Computed values

LDA gives tetragonal Bi₂Sr₂CdCu₂O₈ in I4/mmm (remark: doubtful) an average DOS within approximately ±0.4 eV of the Fermi level of 0.173 states/eV per atom.
LDA gives monoclinic TiTaSi₄ in P2₁/m (+1% biaxial strain in the (001) plane) an average DOS within approximately ±0.4 eV of the Fermi level of 0.407 states/eV per atom, an energy relative to the unstrained structure of 2.490 meV atom⁻¹ and an avg. in-plane stress (+ = tension) of 2.877 GPa.
RPBE predicts that orthorhombic CdHgMg₂Se₄ in Pmm2 has a volume per atom of 29.6 Å³ per atom.
GGA-PBEsol predicts that rhombohedral nickel carbonate in R3̄c (+1% biaxial strain in the (0001) plane) has a maximum site-projected spin moment of 1.525 Bohr magnetons. In experiments on NiCO3 (R-3c), the ordered moment is 1.9 μB (for Ni, at 4.5 K, by neutron diffraction, on a powder).
GGA-PBE gives Sr2HfNbO6 in P4/mmm a compression modulus of 165 GPa.
r²SCAN predicts that trigonal TiSn₄S₈Se₂ in P3m1 has a calculated bandgap of 0.39 eV.
GGA-PBE gives a freestanding sheet of titanium disulfide an IP of 5.79 eV.
GGA-PBEsol predicts that Zn4InGaO7 in P63/mmc (remark: doubtful: it includes the strain energy of another functional's geometry) has an E_f of -1.57 eV/atom.
GGA-PBEsol predicts that tetragonal zirconia in P4₂/nmc (+1.6% uniaxial strain along [100]) has an εs of 74.2. As measured, unstrained ZrO2 (tetragonal, P42/nmc) has a static permittivity of 26 (ceramic, 298 K, at 100 kHz).
GGA-PBE predicts that cubic PbHfO3 in Pm-3m has an E_f of -2.65 eV/atom.
MACE-MPA-0+D3(BJ) (machine-learned potential) predicts that monoclinic Pb₃ZrTi₂O₉ in Cm has a lowest zone-center optical phonon frequency (negative if imaginary) of 37.63 cm^-1.
r2SCAN+D3(BJ) gives CdSnO2 in P21/m a volume per atom of 16.8 Å³ per atom.
PBE+U gives trigonal CsNb₂VO₈ in P3̄ a maximum site-projected spin moment of 0.000 Bohr magnetons.
LDA predicts that tetragonal ScVZn₂ in P4/mmm has a net spin moment of 0.25 μB/atom.
SevenNet-l3i5 (machine-learned potential) gives perovskite barium stannate a compression modulus of 139 GPa. Experimentally, BaSnO3 (Pm-3m) has a bulk modulus of 178 GPa (cubic perovskite, powder, high-pressure x-ray diffraction).
LDA gives Pd2NiSi6 in P-3m1 a calculated bandgap of 0.00 eV.
GGA-PBEsol gives Nb3Sn in Pm-3m (remark: doubtful: the k-mesh, or the interpolation on it, may be too coarse) an average DOS within approximately ±0.2 eV of the Fermi level of 0.996 states/eV per atom and an avg. Fermi velocity vF of 3.109 10⁵ m/s.
GGA-PBE predicts that C14 Ti₂Ni₃Si has an E_f of -0.62 eV/atom.
GGA-PBEsol gives rhombohedral SnSi₄ in R3m (+1.5% biaxial strain in the (0001) plane) a strain perpendicular to the (0001) plane of -0.676 %.
GGA-PBE predicts that B2 AuMn in Pm3̄m (remark: not the ground state) has an average DOS within approximately ±0.2 eV of the Fermi level of 0.568 states/eV per atom, an avg. Fermi velocity vF of 6.581 10⁵ m/s, a spin polarization around the Fermi energy of -42.33 %, a Voigt–Reuss–Hill shear modulus of 36.25 GPa, an isotropic Young's modulus in the Voigt–Reuss–Hill (VRH) scheme of 98.55 GPa and a c11 of 135.5 GPa.
GGA-PBEsol predicts that orthorhombic CdZnSiO₄ in Pmc2₁ has a volume per atom of 10.0 Å³ per atom.
optB88-vdW predicts that 2H-tungsten diselenide (-2.4% biaxial strain in the (0001) plane) has an energy relative to the unstrained structure of 17.40 meV atom⁻¹ and an avg. in-plane stress (+ = tension) of -5.621 GPa.
GGA-PBEsol predicts that trigonal ScInAlN₃ in P3m1 (P3m1 order with 25% unlike pairs) has a longitudinal sound velocity vl (polycrystalline) of 8.042 km/s, an isotropic aggregate VS of 4.642 km/s and a θD from the mean sound velocity of 696.9 K.
GGA-PBEsol predicts that rhombohedral Ga₅AlN₆ in R3 (+1% uniaxial strain along [0001], other dimensions held) has a me* of 0.19 m_e.
PET-MAD-S 1.6 (machine-learned potential) gives Pb2In in I4/mmm a volume per atom of 29.8 Å³ per atom.
GGA-PBEsol predicts that tetragonal Pb₂HfNbO₆ in P4/mmm has an E_f of -2.28 eV/atom.
PET-OMat-S (machine-learned potential) gives monoclinic Pd₂Ni₂GeSi₃ in Pm a compression modulus of 142 GPa.
PET-MAD-S 1.6 (machine-learned potential) predicts that antiperovskite La₃AlN has a volume per atom of 26.1 Å³ per atom.
GGA-PBE predicts that tetragonal Y₂S₂Te in I4₁md (remark: without LO-TO splitting) has a highest Γ-point phonon frequency of 314 cm^-1.
r2SCANh predicts that orthorhombic SnSiO₄ in Cmmm (-3% biaxial strain in the (001) plane) has a calculated bandgap of 4.37 eV.
r²SCAN gives HfZr3CN3 in P3m1 (+0.75% shear strain between [1-100] and [0001]) an average DOS within approximately ±0.2 eV of the Fermi level of 0.255 states/eV per atom, an energy relative to the unstrained structure of 0.243 meV atom⁻¹ and a τ of 0.861 GPa.
GGA-PBEsol gives monoclinic Hf₅SnN₆ in C2/m (-1.2% biaxial strain in the (010) plane) a volume per atom of 11.9 Å³ per atom.